crystal  space group  case  expt.  theory  calculated band gap [eV]
Zr2Ni4ZnAl  P-3m1  -  -  r2SCAN-L  0.00
Ba2SbSnP  P21/m  -  -  GW (G0W0 from r2SCAN)  0.56
TaNbMo2Co10Al2  Imm2  -  -  HISS  0.00
Cd3STe2(11-20) surface  P3m1  slab thickness = 4.4 Å  -  HISS  3.17
BaPb3  R-3m  (0001) surface, 14.2 Å film  bulk BaPb3 (R-3m): band gap = 0 eV (a metal, no gap)  DFT-r2SCAN  0.00
CaAuInGa(0 1 0) surface  Cmc21  slab thickness = 10.5 Å  -  DFT-r2SCAN  0.00
PdIn4(0 0 1) surface  P4/nbm  slab thickness = 5.8 Å  -  EV93  0.00
Ir2AuZn3(1 0 1) surface  P4/mmm  slab thickness = 11.6 Å  -  DFT-HSE06  0.00
BaPd2InGe(1 0 0) surface  P4/nmm  slab thickness = 9.0 Å  -  r2SCAN+D3(BJ)-ATM  0.00
BaSn2Te3(1 0 0) surface  C2/c  slab thickness = 14.0 Å  -  DFT-r2SCAN  1.15
Y2InGaAl3N7  Cm  -  -  optPBE-vdW  1.82
MnCo2Al  -  (110) film, about 10 Å thick, with Zn for the outermost Al  -  DFT-PBEsol  0.00
Ir4CuGa3(1 0 0) surface  I4/mmm  slab thickness = 10.6 Å  -  HISS  0.00
PbO2  C2/m  (110) surface, 8.8 Å film  bulk PbO2 (β, P42/mnm): optical gap = 1.7 eV  optB86b-vdW  0.32
TaTi3V6W2  R3m  -  -  DFT-HSE06  0.00
Ba2ZnNSb  P21/m  -  -  DFT-PBEsol  0.31